Formula & Symmetry & System & experimental value & Method & Remark & Result \\
\hline
M'-type TaLuO$_4$ & - & - & - & HSE06+BSE & doubtful & binding energy E$_b$ of the lowest-energy direct exciton 1.271 eV; lowest bright exciton energy 5.253 eV; index of refraction n at a wavelength of 589 nm accounting for electron-hole attraction 2.136 \\
triclinic Li$_2$NaH$_3$I$_2$ClBr$_3$ & P1, no. 1 & - & - & r2SCAN & - & formation enthalpy -1.0 eV atom⁻¹ \\
orthorhombic B$_2$Al$_2$N$_3$As & Cmm2, no. 35 & - & - & MACE-MPA-0 (machine-learned potential) & without LO-TO splitting & ω$_{max}$(Γ) 764 1/cm \\
Mn10PbSi & C2/m & - & - & r2SCAN & - & density ρ 7.033 g/cc; ⟨d$_{NN}$⟩ 2.700 Å; lattice parameter along the a axis 8.039 Å; b-axis length 8.038 Å; length of lattice vector c 6.072 Å; β angle of the conventional unit cell 109.2 deg \\
MgZnO2 & P4/mmm & - & - & LDA & - & V/N 9 Å3/atom \\
trigonal SnHfS$_2$Se$_2$ & P$\bar{3}$m1, no. 164 & -1% isotropic strain within the (0001) plane & - & PET-MAD-S 1.6+D3(BJ) (machine-learned potential) & - & energy difference ΔE with respect to the unstrained lattice 2.309 meV per atom; mean in-plane stress (negative in compression) -1.580 GPa \\
α-WP$_2$ & - & +3% isotropic strain within the (100) plane & unstrained WP2 (Cmc21): band gap = 0 eV (a metal, no gap) & r2SCAN & - & computed band gap 0.0 eV \\
monoclinic ZnNiNa$_2$O$_4$ & P2/m, no. 10 & +2.4% axial strain in the [100] direction & - & HSE06 & doubtful & computed band gap 1.1 eV \\
tetragonal SnCu$_2$Ni$_2$ & I4mm, no. 107 & - & - & PBEsol & - & V/N 13 Å3/atom \\
orthorhombic Ru$_2$Mo & Cmcm, no. 63 & - & - & PBEsol & - & V/N 14 Å3/atom \\
tetragonal CoHfGe$_2$ & P4/nmm, no. 129 & +1.5% isotropic strain within the (110) plane & - & PET-OMat-S (machine-learned potential) & - & energy difference ΔE with respect to the unstrained lattice 5.872 meV per atom; mean in-plane stress (negative in compression) 3.860 GPa \\
SrCaO2 & I41/amd & - & - & SevenNet-l3i5 (machine-learned potential) & - & V/N 16 Å3/atom \\
Na2ScSbSe4 & P2/m & - & - & MACE-MPA-0 (machine-learned potential) & - & formation enthalpy -1.1 eV atom⁻¹ \\
trigonal Bi$_2$Ni$_2$LaMg & P$\bar{3}$m1, no. 164 & - & - & SCAN & - & computed band gap 0.0 eV \\
Nb2Re3 & C2/m & - & Nb0.4Re0.6 (alloy, α-Mn type, I-43m): density = 15.3 g/cm³ & r2SCAN & - & density ρ 15.58 g/cc; ⟨d$_{NN}$⟩ 2.709 Å; lattice parameter along the a axis 13.06 Å; b-axis length 4.460 Å; length of lattice vector c 2.751 Å; β angle of the conventional unit cell 97.90 deg \\
tetragonal LiRbCl$_2$ & P4/nmm, no. 129 & +2.4% axial strain in the [001] direction & - & r2SCAN & - & energy difference ΔE with respect to the unstrained lattice 1.752 meV per atom; σ (uniaxial, tension positive) 0.862 GPa \\